Simulation summary

## potassium calcium bromide in Cmcm, biaxially strained by -2.25% in the (001) plane, cell otherwise fixed
PET-OMat-S (machine-learned potential) results
lowest optical phonon at the zone centre (negative if imaginary): 39.15 cm⁻¹

## CdGa4P4Se in R3m, under uniaxial strain of -1% in the [0001] direction
r2SCAN+SOC results
volume: 21.5 Å³ per atom

## ordered TcAs1.5P2.5 in P1, with the lattice vectors of Mn2As3P5
vdW-DF-cx results
calculated smallest direct gap: 0.363 eV

## ScTiAuGa in P4mm
MACE-MPA-0 (machine-learned potential) results
remark: without LO-TO splitting
top optical phonon: 212 cm⁻¹

## IrRh in P-6m2
AM05 results
volume: 13.7 Å³ per atom

## TiRhGe in P6_3/mmc
PET-OMAD-S (machine-learned potential) results
volume: 14.3 Å³ per atom

## Mg3S2Se in Immm
r²SCAN results
lowest optical phonon at the zone centre (negative if imaginary): 125.9 cm⁻¹
mean electronic relative permittivity: 5.178
long-wavelength refractive index (mean over directions): 2.276

## MgPb7SSe7 in P3m1
r²SCAN results
density: 6.211 g/cm³
mean distance to the nearest neighbour: 2.892 Å
lattice constant a: 5.111 Å
lattice constant c: 24.34 Å
mean distance from the Pb site to its 4 nearest neighbours: 2.965 Å

## TaMo2 in Cmme
r²SCAN results
density of states within about 0.2 eV of the Fermi level: 0.526 states/eV per atom
Drude plasma energy (mean over directions): 6.867 eV
resistivity times mean free path, ρλ (mean over directions): 8.655 10⁻¹⁶ Ω m²

## Mg2ScPd3 in P4/mmm
r²SCAN results
remark: without LO-TO splitting
top optical phonon: 301 cm⁻¹

## ordered Hf0.5Ti0.5Nb4 in Cmmm, biaxially strained by +4.5% in the (010) plane, cell otherwise fixed
PBEsol results
lowest optical phonon at the zone centre (negative if imaginary): 17.93 cm⁻¹

## MgCd2SeTe2 in Cm, at p = 2 GPa
r²SCAN results
lattice constant a: 14.72 Å
lattice constant b: 4.459 Å
lattice constant c: 6.260 Å
density: 5.204 g/cm³
mean distance to the nearest neighbour: 2.640 Å
shortest distance from Mg to its first shell of neighbours: 2.526 Å

## VSn3Se8 in P2/m
HSEsol results
net moment: 0.09 μB per atom

## silver aluminum telluride in Pmn2_1, biaxially strained by +1.6% in the (100) plane, cell otherwise fixed
LDA results
density of states within about 0.2 eV of the Fermi level: 0.030 states/eV per atom
energy relative to the unstrained cell: 5.154 meV/atom
mean in-plane stress, positive in tension: 1.714 GPa

## CdSnSe2 in P4/mmm
HSE06 results
remark: without LO-TO splitting
top optical phonon: 119 cm⁻¹

## wurtz-stannite Cu2CdSiS4, under uniaxial strain of +1.5% in the [010] direction
GW (G0W0 from r2SCAN) results
remark: doubtful: the differences between the cells may be largely numerical noise or rounding
calculated smallest direct gap: 1.910 eV
experiment: unstrained Cu2CdSiS4 (Pmn21): optical gap = 2.52 eV (at an unstated temperature, by diffuse reflectance spectroscopy)

## B1 chromium monocarbide
r2SCAN+SOC results
density of states within about 0.2 eV of the Fermi level: 0.485 states/eV per atom
largest spin moment on one atom: 2.184 μB
largest orbital moment on one atom, in size: 0.022 μB

## CaScCu2Si2 in P-3m1
PBEsol results
lowest optical phonon at the zone centre (negative if imaginary): 75.19 cm⁻¹

## Co3PtSi4 in R3, with the lattice vectors of Co3NiSi4
r²SCAN results
density of states within about 0.2 eV of the Fermi level: 0.392 states/eV per atom

## ordered Ge1.5Sn1.5C in Pmm2
r²SCAN results
density of states within about 0.2 eV of the Fermi level: 0.218 states/eV per atom

## ZrPtPd2 in P4/mmm
WC results
remark: doubtful: the average over energy may be far from the value at the Fermi level itself, and can even change the other way
density of states within about 0.2 eV of the Fermi level: 0.273 states/eV per atom
mean Fermi velocity: 2.952 10⁵ m/s

## titanium orthosilicate in I-4
SevenNet-l3i5 (machine-learned potential) results
bulk modulus: 104 GPa

## Y2AuO2 in I4/mmm
HSE06 results
energy of formation: -2.74 eV per atom

## W2MoGeC4 in P3m1, (11-20) biaxial strain, ε = -1%
r²SCAN results
density of states within about 0.2 eV of the Fermi level: 0.491 states/eV per atom
energy relative to the unstrained cell: 2.698 meV/atom
mean in-plane stress, positive in tension: -3.602 GPa